Calculated properties

Calculations on cubic HgLiK₂F₆ [Fm-3m] with r²SCAN yield a ΔHf of -2.4 eV per atom.
With optB88-vdW, we obtain for monoclinic Cu₄Ru₂La₃ [C2/m] a ΔHf of -0.2 eV per atom.
With GGA-PBEsol, we obtain for KBiSeTe [R3m] a ΔHf of -0.7 eV per atom.
With r2SCAN+D3(BJ)-ATM, we obtain for orthorhombic CuGe₃As₄ [Pmn2₁] (remark: doubtful: it includes the strain energy of another functional's geometry) a ΔHf of 0.0 eV per atom.
Calculations on orthorhombic HgCs₂ClBr₃ [Immm] with r2SCAN+SOC (remark: doubtful: it includes the strain energy of another functional's geometry) yield a ΔHf of -1.6 eV per atom.
With r2SCAN+SOC, we obtain for orthorhombic In₅La₃ [Cmcm] a ΔHf of -0.7 eV per atom.
Calculations on MoSi3C4 [Cm] with GGA-PBEsol yield a ΔHf of 0.1 eV per atom.
Calculations on monoclinic Cu₈AuNi₂ [C2/m] with r2SCAN+rVV10 (remark: doubtful: it includes the strain energy of another functional's geometry) yield a ΔHf of 0.0 eV per atom.
Calculations on an atomically thin sheet of orthorhombic WTaSe₄ [Pmma] (1L nanosheet) with rVV10 yield a ΔHf of -0.5 eV per atom.
With r²SCAN, we obtain for hexagonal FeZr₆As₂ [P-62m] a ΔHf of -0.7 eV per atom.
With HSE, we obtain for tetragonal ScSrAs [P4/nmm] (remark: doubtful: it includes the strain energy of another functional's geometry) a ΔHf of -1.0 eV per atom.
As measured, ScZn (Pm-3m) has a formation enthalpy of -83 kJ/mol, or -0.4301 eV/atom (298 K, high-temperature direct synthesis calorimetry). With MACE-MPA-0 (machine-learned potential), we obtain for B2 ScZn [Pm-3m] a ΔHf of -0.4 eV per atom.
Calculations on orthorhombic BiGaO₄ [Cmmm] with r²SCAN yield a ΔHf of -1.4 eV per atom.
With GGA-PBEsol, we obtain for tetragonal PdNiCo₁₀Mn₈ [I4/mmm] a ΔHf of 0.1 eV per atom.
Calculations on tetragonal Ga₅Ni₄Ru [P4/mmm] with r2SCAN+rVV10 yield a ΔHf of -0.4 eV per atom.
With HSE, we obtain for triclinic Ni₄CaSr₇ [P1] (remark: doubtful: it includes the strain energy of another functional's geometry) a ΔHf of 0.0 eV per atom.
With PET-MAD-S 1.6 (machine-learned potential), we obtain for triclinic Hg₄Au₃AgS₄ [P-1] a ΔHf of -0.2 eV per atom.
With GGA-PBEsol, we obtain for K2CdSnS4 [I-42m] a ΔHf of -0.9 eV per atom.
Calculations on RuCo4Si5 [Cmmm] with r²SCAN (remark: doubtful: it includes the strain energy of another functional's geometry) yield a ΔHf of -0.4 eV per atom.
Calculations on an atomically thin sheet of monoclinic Pt₃SnS₂Se₆ [Pm] (1L nanosheet) with r2SCAN+D3(BJ)+SOC (remark: doubtful: it includes the strain energy of another functional's geometry) yield a ΔHf of -0.4 eV per atom.
With MACE-MPA-0 (machine-learned potential), we obtain for orthorhombic Cu₄FeSe₂S₂ [Fmm2] a ΔHf of -0.2 eV per atom.
With rVV10, we obtain for an atomically thin sheet of monoclinic TaHf₂Se₆ [C2/m] (1L nanosheet) a ΔHf of -1.0 eV per atom.
With SCAN, we obtain for monoclinic AlGa₄In₂ScAs₈ [Pm] (remark: doubtful: it includes the strain energy of another functional's geometry) a ΔHf of -0.4 eV per atom.
Calculations on monoclinic SnAg₂Au₂ [C2/c] with HSE yield a ΔHf of -0.1 eV per atom.
Calculations on orthorhombic Cu₃Ca₂O₅ [Cmmm] with GGA-PBEsol yield a ΔHf of -1.6 eV per atom.
With GGA-PBEsol, we obtain for monoclinic SnIn₂Ag₇ [Cm] a ΔHf of 0.0 eV per atom.
With vdW-DF2, we obtain for monoclinic WTa₂HfC₄ [Cm] a ΔHf of -0.5 eV per atom.
Calculations on monoclinic SnHgCu₂Se₃S [Cm] with HSE yield a ΔHf of -0.4 eV per atom.
Calculations on cubic AgCd₃Ca₄ [Im-3m] with r²SCAN yield a ΔHf of -0.3 eV per atom.
Calculations on tetragonal GaPdRuHf [I-4m2] with OFR2 (remark: doubtful: it includes the strain energy of another functional's geometry) yield a ΔHf of -0.7 eV per atom.
With GGA-PBEsol, we obtain for orthorhombic Co₂Zr₂TiHfSi₄ [C222] (remark: doubtful: it relaxed to a cell whose proportions differ from the given one's by over 8%) a ΔHf of -0.6 eV per atom.
Calculations on trigonal RbGeVCl₆ [P312] with HSE (remark: doubtful: it includes the strain energy of another functional's geometry) yield a ΔHf of -1.5 eV per atom.